Simulation summary

We ran PBEsol on Al$_2$GaP$_3$ in Imm2 and found that its calculated minimum direct band gap is 1.780 eV.
We ran PBEsol on B1 AgBr (at p = 6 GPa) and found that its calculated minimum direct band gap is 2.944 eV. When AgBr (phase not stated) at ambient pressure is measured, the smallest direct gap is 4.44 eV (4.2 K, exciton peak plus binding energy, optical absorption).
When layered α-AlLiO$_2$ (+2.25% shear deformation between [0001] and [1$\bar{1}$00]) is calculated with HSE06@PBE, the calculated minimum direct band gap is 8.345 eV.
We ran vdW-DF-cx on wurtzite BP in P63mc (at 6 GPa) and found that its calculated minimum direct band gap is 2.756 eV. When BP (F-43m) is measured, the smallest direct gap is 4.25 eV (film, photo- and electroreflectance).
We ran BLYP on TiSiC$_2$ in P$\bar{4}$m2 (under biaxial strain of -1% in the (110) plane) and found that its calculated minimum direct band gap is 0.522 eV.
We ran HSE06@PBE on antifluorite Na$_2$Te and found that its calculated minimum direct band gap is 2.839 eV.
We ran LDA on alpha-Mg$_3$Sb$_2$ (at p = 1 GPa) (remark: doubtful: the gap is so narrow that the bands may be crossed or inverted) and found that its calculated minimum direct band gap is 1.264 eV.
When NaNCO in R3m (at p = 2.5 GPa) is calculated with HSE06@PBE, the calculated minimum direct band gap is 6.237 eV.
We ran LDA on half-Heusler LiMgP in F-43m and found that its calculated minimum direct band gap is 2.532 eV.
When LaRbO$_2$ in R$\bar{3}$m is calculated with mBJ, the calculated minimum direct band gap is 5.046 eV.
When RbO$_3$I in R3m is calculated with r2SCAN (remark: doubtful: two programs disagree under PBEsol), the calculated minimum direct band gap is 3.182 eV. Experimentally, RbO3I (R3m) has a band gap of 4.0 eV (powder).
When BeS in F$\bar{4}$3m (constrained to the BeSe lattice) is calculated with LDA, the calculated minimum direct band gap is 4.231 eV.
When HP3-SiS$_2$ (under biaxial strain of -1.5% in the (001) plane) is calculated with HSE06@PBE, the calculated minimum direct band gap is 4.003 eV.
When cubic SnBaO$_3$ (at p = 20 GPa) is calculated with PW91, the calculated minimum direct band gap is 2.639 eV. As measured, SnBaO3 (cubic perovskite, Pm-3m) at ambient pressure has a smallest direct gap of 3.5 eV (approximate).
When NaCl-type SrS (under biaxial strain of +1.2% in the (001) plane) is calculated with GW (G₀W₀@LDA), the calculated minimum direct band gap is 4.585 eV. Experiment gives unstrained SrS (NaCl structure, Fm-3m) a smallest direct gap of 4.83 eV (2 K, at X).
When antifluorite Rb$_2$Te (ε_[001] = -1%, uniaxial) is calculated with TASK, the calculated minimum direct band gap is 4.589 eV.
When HgSrO$_2$ in R$\bar{3}$m is calculated with HSE06@PBE, the calculated minimum direct band gap is 4.314 eV.
When cubic BaF2 in Fm-3m is calculated with HSE06@PBE, the calculated minimum direct band gap is 9.079 eV. Experiment gives it a smallest direct gap of 11.0 eV (far-UV reflectance).
We ran GW (G₀W₀@PBE) on rutile ZnF$_2$ and found that its calculated minimum direct band gap is 7.120 eV. Experimentally, it has a band gap of 7.0 eV.
When MgO in Fm-3m is calculated with PBE0@PBE, the calculated minimum direct band gap is 7.195 eV. As measured, it has a band gap of 7.6 eV.
When half-Heusler PtHfGe (biaxially strained by +2% in the (110) plane, cell otherwise fixed) is calculated with HSE06@PBE, the calculated minimum direct band gap is 1.460 eV.
When sphalerite-type CdTe (under biaxial strain of +1.5% in the (001) plane) is calculated with HSE06@PBE, the calculated minimum direct band gap is 1.347 eV. When unstrained CdTe (zincblende, F-43m) is measured, the band gap is 1.56 eV (300 K).
We ran HSE06@PBE on HgCd$_2$S$_3$ in P3m1 and found that its calculated minimum direct band gap is 1.328 eV.
When hexagonal La$_2$O$_3$ in P$\bar{3}$m1 is calculated with HSE06, the calculated minimum direct band gap is 5.497 eV. In experiments on La2O3 (C-form, Ia-3), the optical gap is 5.6 eV (film, onset of strong absorption, UV absorption edge).
We ran HSE06@PBE on NaTaN2 in R-3m and found that its calculated minimum direct band gap is 3.147 eV.
We ran GW (G₀W₀@PBEsol) on InGa3P4 in P-4m2 and found that its calculated minimum direct band gap is 1.966 eV.
When B3 ZnO (ε_[111] = -1.5%, uniaxial) is calculated with GW (G₀W₀@PBE), the calculated minimum direct band gap is 1.805 eV. Measurements on unstrained ZnO (zinc blende, F-43m) find a band gap of 3.27 eV.
When AlIn$_2$N$_3$ in P$\bar{3}$m1 (ε_[0001] = +2.4%, uniaxial) is calculated with PBEsol, the calculated minimum direct band gap is 0.890 eV.
We ran HSE06@PBE on gahnite (Al$_2$ZnO$_4$) (at p = 6 GPa) and found that its calculated minimum direct band gap is 6.201 eV.
We ran B3PW91 on hexagonal-diamond Ge (relaxed from the hexagonal diamond structure) and found that its calculated minimum direct band gap is 0.748 eV.
We ran GW (G₀W₀@PBE) on GaBP$_2$ in P$\bar{4}$m2 and found that its calculated minimum direct band gap is 1.440 eV.
We ran AM05 on CsBr in Pm$\bar{3}$m (constrained to the CsCl lattice) and found that its calculated minimum direct band gap is 4.974 eV. As measured, unstrained CsBr (CsCl type, Pm-3m) has a band gap of 7.3 eV (mostly low-temperature values).